DFT results

According to hybrid DFT (HSE06), the (11-20) surface of WCr3Al2C2 (P3m1, No. 156) (7.2 Å film) has a calculated bandgap energy of 0.0 eV. According to hybrid DFT (HSE06), a (110) film of Sr3Pd2Ge4 (about 8 Å thick (on the ordered crystal's own axes)) has a calculated bandgap energy of 0.0 eV. According to HISS+SOC, the (010) surface of SrScAgTe3 (P2_1/m, No. 11) (8.5 Å film) has a calculated bandgap energy of 2.3 eV. At the hybrid DFT (HSE06) level, the (110) surface of Hf2MnRh (Fm-3m, No. 225) (6.7 Å film) shows a calculated bandgap energy of 0.0 eV. According to hybrid DFT (HSE06), Ag2InGa2Sn3 (C222, No. 21) (remark: doubtful: it relaxed to a cell whose proportions differ from the given one's by over 8%) has a calculated bandgap energy of 0.0 eV. According to mBEEF, the (001) surface of Hf6CuZn5 (Immm, No. 71) (20.7 Å film) has a calculated bandgap energy of 0.0 eV. At the optPBE-vdW level, the (001) surface of Sr3Au2Sn2 (C2/m, No. 12) (7.6 Å film) shows a calculated bandgap energy of 0.0 eV. At the v2-sregTM level, SrCaMgPBi (Cmc2_1, No. 36) shows a calculated bandgap energy of 0.8 eV. According to DFT (PBEsol), the (100) surface of Pd3Se (Cmcm) (11.5 Å film) has a calculated bandgap energy of 0.0 eV. According to DFT (PBEsol), PtPd3Ge2Si2 (P4mm, No. 99) has a calculated bandgap energy of 0.0 eV. At the PBEsol+DMFT level, CoPtNi2 (P4mm, No. 99) shows a calculated bandgap energy of 0.0 eV. At the hybrid DFT (HSE06) level, Hf2Zr3N4 (P-3m1, No. 164) shows a calculated bandgap energy of 0.0 eV. At the hybrid DFT (HSE06) level, La3NbO7 (Cmcm, No. 63) shows a calculated bandgap energy of 4.5 eV. As measured, La3NbO7 (phase not stated) has a band gap of 3.9 eV (powder). At the HISS level, WTe2 (P-6m2, No. 187) shows a calculated bandgap energy of 1.4 eV. Experimentally, WTe2 (Pmn21) has a band gap of 0.07 eV (nanostructure, 1 layer, micro-focus laser ARPES at 30-40 K). At the HSEsol+SOC level, Hf2TaS3Se3 (R3, No. 146) shows a calculated bandgap energy of 0.0 eV. At the HSE06+D3(BJ) level, SiGe3S8 (I-42m, No. 121) shows a calculated bandgap energy of 2.3 eV. At the hybrid DFT (HSE06) level, the (010) surface of CoPS (P2_1/c, No. 14) (13.4 Å film) shows a calculated bandgap energy of 0.9 eV. Measurements on bulk CoPS (pyrite-type derivative, tetragonal) find a band gap of 0.4 eV (298 K). At the hybrid DFT (HSE06) level, the (11-20) surface of Sc4Au2CuGa (R-3m) (9.4 Å film) shows a calculated bandgap energy of 0.0 eV. According to DFT (r2SCAN), the (100) surface of GaAlAs2 (Imm2, No. 44) (5.6 Å film) has a calculated bandgap energy of 0.0 eV. According to MS0, the (100) surface of Ta2Pd (Fmmm) (12.7 Å film) has a calculated bandgap energy of 0.0 eV. At the HISS level, the (001) surface of PaCl4 (I4_1/amd, No. 141) (7.5 Å film) shows a calculated bandgap energy of 3.6 eV. According to hybrid DFT (HSE06), FePd6Zn5 (C2/m, No. 12) has a calculated bandgap energy of 0.0 eV. According to hybrid DFT (HSE06), the (100) surface of CaHf2Ir2 (I4/mmm) (6.6 Å film) has a calculated bandgap energy of 0.0 eV. According to hybrid DFT (HSE06), MnPtS2O8 (C2/m, No. 12) has a calculated bandgap energy of 3.1 eV.